formula; symmetry; system; theory; remark; result; measured
MgO3V; Cmcm; -; LDA; -; volume 13.6 Å³/atom; MgO3V (Cmmm): volume = 13.88 Å³/atom (diffraction)
TaMo3; Fm-3m; -; rev-vdW-DF2; without LO-TO splitting; highest zone-center phonon frequency 231 cm-1; -
CsO3RbSn2; R-3m; at 4.5 gigapascals; r2SCAN; -; calculated band gap 0.99 eV; -
AgC2Cs; P42/mmc; -; r2SCAN-L; -; calculated band gap 2.57 eV; -
CCuNSe; R3m; -; HSEsol; -; calculated band gap 3.04 eV; -
LaOSe; Cmce; -; MACE-MPA-0 (machine-learned potential); -; highest zone-centre vibration of the computed cell 434.6 cm⁻¹; -
SiSO; I212121; -; r2SCAN; doubtful: the cell and its end members may not have kept one structure; energy of mixing from SiS2 and SiO2 in the I-42d structure 97.98 meV/atom; -
IrNaS2; R-3m; -; r2SCAN+rVV10; -; calculated band gap 1.32 eV; -
CaSr2; I4/mmm; -; rSCAN; -; volume 52.1 Å³/atom; -
CdCu2SeSiTe3; Cm; -; SevenNet-l3i5 (machine-learned potential); -; lowest optical phonon at the zone centre (negative if imaginary) 44.50 cm⁻¹; -
CdO8S2Sr; R-3; -; PBEsol; -; bulk modulus 61 GPa; -
MgOY3; Pm-3m; cell parameters taken from MgSc3O; HSE06; without LO-TO splitting; highest zone-center phonon frequency 551 cm-1; -
tetragonal yttrium niobate; -; under biaxial strain of +2.4% in the (001) plane; PBEsol; -; "lowest optical phonon at the zone centre (negative if imaginary) 113.8 cm⁻¹; mean electronic relative permittivity 4.810; long-wavelength refractive index (mean over directions) 2.193; birefringence (extraordinary less ordinary index) -0.085"; -
CuZn2; P4/nmm; -; PET-OMat-S (machine-learned potential); -; volume 13.7 Å³/atom; -
InGaY4N6; Cm; -; HSE06; -; calculated band gap 2.06 eV; -
ordered Cd0.8Zn0.2S; I-4m2; -; r2SCAN+rVV10; -; volume 23.8 Å³/atom; -
Ni2Sc2Si; Immm; -; r2SCAN+rVV10; doubtful: it includes the strain energy of another functional's geometry; formation energy -0.73 eV/atom; -
VFe2ScN; P4/mmm; -; r2SCAN+SOC; -; net magnetic moment 0.22 μB/atom; -
La2LuNi2; Cmmm; -; r2SCAN; -; volume 24.2 Å³/atom; -
CuScSe2; R-3m; -; HISS; without LO-TO splitting; highest zone-center phonon frequency 327 cm-1; -
BeHg3S2Te2; R3m; -; HSEsol; -; volume 26.3 Å³/atom; -
MgHg2Zn2Se5; Imm2; -; PET-OMAD-S (machine-learned potential); -; bulk modulus 54 GPa; -
ordered In0.4Al0.6Sb; Imm2; -; r2SCAN; -; "density 4.835 g/cm³; mean distance to the nearest neighbour 2.704 Å; lattice constant a 4.471 Å; lattice constant b 22.34 Å; lattice constant c 6.323 Å; mean distance from the Sb site to its 4 nearest neighbours 2.739 Å"; -
CGe6Sn; Pm; -; r2SCAN; -; "density of states within about 0.4 eV of the Fermi level 0.126 states/eV per atom; highest zone-centre vibration of the computed cell 612.9 cm⁻¹"; -
ordered Cd2Sn0.5Ge0.5O4; C2/m; +1.5% biaxial strain in (010), no Poisson relaxation; r2SCAN; without LO-TO splitting; highest zone-center phonon frequency 613 cm-1; -
beta-C2CuRb; -; -; r2SCAN; without LO-TO splitting; highest zone-center phonon frequency 1988 cm-1; C2CuRb (P42/mmc): highest zone-centre phonon = 1949 cm⁻¹ (powder, FT-Raman)
BrClH2Na4O2; Pm; -; r2SCAN+D3(BJ)-ATM; -; "mean electronic relative permittivity 2.450; long-wavelength refractive index (mean over directions) 1.565"; -
O6PtSrTe; P312; under biaxial strain of -4.5% in the (0001) plane; MACE-MPA-0 (machine-learned potential); -; "energy relative to the unstrained cell 47.42 meV/atom; mean in-plane stress, positive in tension -12.04 GPa"; -
MnZnSe2; R-3m; -; PBEsol; not the ground state; "density of states within about 0.2 eV of the Fermi level 0.412 states/eV per atom; mean Fermi velocity 3.345 10⁵ m/s; spin polarisation near the Fermi level 3.41 %; shear modulus (Hill average) 32.89 GPa; Young's modulus (Hill average) 84.87 GPa; elastic constant C11 103.3 GPa"; -
CoITe; Pmmn; at 1 gigapascals; rVV10; -; density of states within about 0.2 eV of the Fermi level 0.547 states/eV per atom; -
AlHf2Nb; P4/mmm; -; rev-vdW-DF2; -; lowest optical phonon at the zone centre (negative if imaginary) 125.8 cm⁻¹; -
CdO2Sr; Pnma; -; r2SCAN; without LO-TO splitting; highest zone-center phonon frequency 542 cm-1; -